In4PAs2Sb (Pmm2, no. 25) | DFT (PBE) | mass density 5.207 g/cm³ | average nearest-neighbor distance 2.658 angstrom | lattice parameter a 4.409 angstrom | b-axis length 8.852 angstrom | unit-cell parameter c 6.224 angstrom | average distance from the In site to its 4 nearest neighbors 2.705 angstrom
Ni5Ag2Ge4O14 (P-1, no. 2) | PBE+U | E_f -1.5 eV/atom
Cu2MgO3 (P3m1, no. 156) | RPBE | computed bandgap 0.0 eV; vs observed: Cu2MgO3 (Pmmn): band gap 1.0 eV
CuNiSeTe (R3m), at 8 GPa | AM05 | atomic volume 16 Å^3/atom
AlInN2 (P4/mmm) | DFT (PBEsol) | bulk elastic modulus 206 GPa
pyrite-type PtP2 (Pa-3, no. 205), under biaxial strain of +3% in the (001) plane | DFT (PBEsol) | strain energy per atom 38.13 meV per atom | mean in-plane stress σ∥ (positive = tensile) 12.47 GPa
B2AsSb (P3m1, no. 156), under biaxial strain of -0.8% in the (0001) plane | PW91 | atomic volume 16 Å^3/atom
InHf3N4 (Pm-3m, no. 221) | PET-OMAD-S (machine-learned potential) | Hill shear modulus 129.2 GPa | E_Hill 326.3 GPa | elastic constant C11 466.5 GPa | elastic constant C12 110.9 GPa | elastic constant C44 104.1 GPa | Poisson's ratio (Voigt–Reuss–Hill average) 0.263
CdSnO2 (Pm, no. 6), at a pressure of 1.5 GPa | hybrid DFT (HSE06) | computed minimum direct band gap 1.320 eV
CoScGe (Pnma, no. 62) | DFT (PBE) | E_f -0.7 eV/atom
Ni (Im-3m, no. 229), at a pressure of 4.5 GPa | DFT (r2SCAN) | net magnetic moment μ 0.6 Bohr magnetons per atom; vs observed: Ni (bcc, Im-3m): saturation moment per atom 0.52 μB (film under 3.5 nm thick on GaAs(001))
AlGa2Sb3 (I-4m2, no. 119) | DFT-LDA | elastic constant C33 85.69 GPa | elastic constant C44 40.89 GPa | Poisson's ratio (Voigt–Reuss–Hill average) 0.257 | empirical-model Hv 4.867 GPa | aggregate compressional wave velocity VP 4.361 km/s | isotropic aggregate VS 2.493 km/s